First-principles data

formula  space group  case  functional  remark  result  measured
B2 VRu  Pm-3m  -1% biaxial strain in the (111) plane  SCAN+rVV10  -  volume 13 A^3/atom  unstrained VRu (Pm-3m): volume = 13.37 Å³/atom (diffraction)
Ta2O5 (tantala)  Cmmm, no. 65  initial structure: P2/m  r2SCAN  -  volume 14 A^3/atom  Ta2O5 (Pmmm): volume = 12.73 Å³/atom (diffraction)
rocksalt lead selenide  -  -1.2% [111] uniaxial strain  r2SCAN  -  E_strained − E_unstrained 0.645 meV per atom; uniaxial stress σ (positive in tension) -0.577 GPa  -
ZnPt2Sc3  P4/mmm, no. 123  -  PBEsol  -  volume 17 A^3/atom  -
CuNi  Pm-3m, no. 221  cell parameters taken from PdCu  OFR2  -  density of states N(E) averaged over approximately EF ± 0.2 eV 1.767 states/eV per atom; mean Fermi speed 1.697 10⁵ m/s; DOS spin polarization near EF -59.56 %; largest atomic spin magnetic moment 0.231 μ_B  -
AlOsCl6  R-3m, no. 166  -  r2SCAN  not the ground state  E_form -1.1 eV per atom  -
Nb2VW  Fm-3m  -  r2SCAN+D3(BJ)  -  density of states N(E) averaged over approximately EF ± 0.2 eV 1.214 states/eV per atom; mean Fermi speed 5.237 10⁵ m/s  -
Cs2AlF5 (cesium pentafluoroaluminate)  P4/mmm, no. 123  -  PBEsol  without LO-TO splitting  top zone-centre optical mode 608 cm^-1  -
PdNbSi  P-62m, no. 189  -  MACE-MPA-0 (machine-learned potential)  -  lowest optical-branch frequency at the BZ center (negative for an imaginary mode) 94.82 cm^-1  -
AgNb2  P4/nmm, no. 129  -  PBEsol  -  calculated bandgap 0.0 eV  -
KNaNb2O6 (KNN)  Pm, no. 6  -  DD-PBE0  -  calculated minimum direct band gap 4.123 eV  -
NbBiBa2O6  R-3, no. 148  (0001) plane strained biaxially by +2%  PBEsol  doubtful: two programs disagree under PBEsol  lowest optical-branch frequency at the BZ center (negative for an imaginary mode) -38.63 cm^-1  -
SrNbNO2  P4mm  -  PBEsol+DMFT  -  largest long-lived d-shell local moment in the paramagnetic state 0.000 μ_B; maximum equal-time d-shell moment 1.454 μ_B  -
LuSi (lutetium monosilicide)  Cmcm, no. 63  -  HSE06  without LO-TO splitting  top zone-centre optical mode 366 cm^-1  -
ZnSr2O3  Pnma, no. 62  (100) plane strained biaxially by +2%  PBE0  -  calculated bandgap 4.9 eV  -
AuPdSrSi2  I-4m2, no. 119  -  HSE06  -  density of states N(E) averaged over approximately EF ± 0.2 eV 0.339 states/eV per atom; VRH shear modulus G 45.40 GPa; modulus of elasticity (Hill average) 118.2 GPa; elastic constant C11 164.3 GPa; elastic constant C12 45.36 GPa; elastic constant C13 78.03 GPa  -
V2TiHfGe2  I4mm, no. 107  -  r2SCAN  -  volume 16 A^3/atom  -
Sr2AlNbO6 (strontium aluminum niobate)  I4/m, no. 87  -2.4% [110] uniaxial strain  HSE06  -  calculated bandgap 4.6 eV  -
Cu2RhMg3  P4/mmm, no. 123  -  HSE06  -  volume 15 A^3/atom  -
InPd  Pnma, no. 62  -  PBEsol  -  calculated bandgap 0.0 eV  InPd (B2, Pm-3m): band gap = 0 eV (a metal, no gap)
GaSbO4 (gallium antimonate)  C2/m, no. 12  -  optB88-vdW  -  electron effective mass 0.24 m_0  -
Lu2SSeH2  P-3m1, no. 164  -  r2SCAN  -  E_form -1.6 eV per atom  -
W3Nb  Immm, no. 71  P = 2 GPa  r2SCAN  -  lattice parameter along the a axis 3.186 Å; lattice parameter b 4.510 Å; lattice parameter c 9.032 Å; D_calc 16.49 g/cm^3; mean distance to the closest neighbouring atom 2.748 Å; minimum distance from W to its nearest neighbors 2.744 Å  -
Pb6S5Te  C2/m  -  HSE06  without LO-TO splitting  top zone-centre optical mode 214 cm^-1  -